scheelite holmium chromate(V) | r2SCAN+U (remark: 4f levels left out) | calculated band gap: 0.50 eV
K2Mn7Fe4O20(OH)2 in P-1 | r2SCAN+U | formation enthalpy: -1.79 eV/atom
Mn3Pd4In in Pmma, (012) surface plane | r²SCAN | surface energy γ: 1.41 J m⁻²
CrIrSi2 in Pmn21 | r²SCAN | calculated smallest valence-to-conduction band separation at the same k-point: 0.21 eV
alpha-arsenic(III) selenide, (010) surface plane | r2SCAN+D4 | VBM depth below vacuum: 5.53 eV
RhZn3Sb3 in P6_3/mmc | r2SCAN+rVV10 | formation enthalpy: -0.12 eV/atom
Li7Mn20O40 in Cm | r2SCAN+U | volume per atom: 10.5 Å³ per atom
HfSnF8 in Cmmm | r²SCAN | K_0: 60 GPa
LuBi2Pa3O12 in C2/m | HSE06 | formation enthalpy: -3.08 eV/atom
Cd3AsI3 in R3m | r²SCAN | crystal density: 5.08 g/cm³ | signed distance to the hull of all other phases (positive above): 77 meV per atom | cohesive energy: 1.88 eV/atom
NaCdBi in Pnma | r2SCAN+rVV10 | K_0: 32 GPa
Hf2CuSi3 in P-4m2 | r²SCAN | crystal density: 9.11 g/cm³ | signed distance to the hull of all other phases (positive above): 213 meV per atom | cohesive energy: 5.50 eV/atom | DOS at the Fermi level: 0.57 per eV per atom
NaSr4LaTi4V2N12 in P4mm | PBEsol | crystal density: 4.90 g/cm³ | signed distance to the hull of all other phases (positive above): 76 meV per atom | DOS at the Fermi level: 0.24 per eV per atom
TiV2O6 in Fdd2 | r2SCAN+U | rigidity modulus: 68 GPa | Young modulus: 180 GPa
inverse Heusler Mn2NiSn | r²SCAN | formation enthalpy: -0.11 eV/atom
β-triberyllium dinitride | r²SCAN | magnetic moment: 0.00 μ_B/atom
Ga2O2(SeO3) in P1 | r2SCAN+rVV10 | crystal density: 4.93 g/cm³ | signed distance to the hull of all other phases (positive above): 20 meV per atom | cohesive energy: 4.49 eV/atom
Na2OsVO6 in C2/m, (11-2) surface plane | r²SCAN | surface energy γ: 0.89 J m⁻²
C14 NbMn2 | PBEsol | rigidity modulus: 81 GPa | Young modulus: 220 GPa
Nb3Mn20C6 in Fm-3m | r²SCAN | formation enthalpy: 0.04 eV/atom
Ta4V13Cr3B16 in I4/m | r²SCAN | magnetic moment: 0.00 μ_B/atom
caesium auride (CsAu) in Cmcm, no spin | r²SCAN | formation enthalpy: -0.38 eV/atom
FeScAlVN4 in P4mm | r²SCAN | calculated band gap: 0.00 eV
Mn2GeSi in P21 | r²SCAN | magnetic moment: 1.06 μ_B/atom; vs experimental value: MnSi0.5Ge0.5 (alloy, B20 cubic chiral, P213): saturation moment per atom = 0.5 μB (high-field magnetization)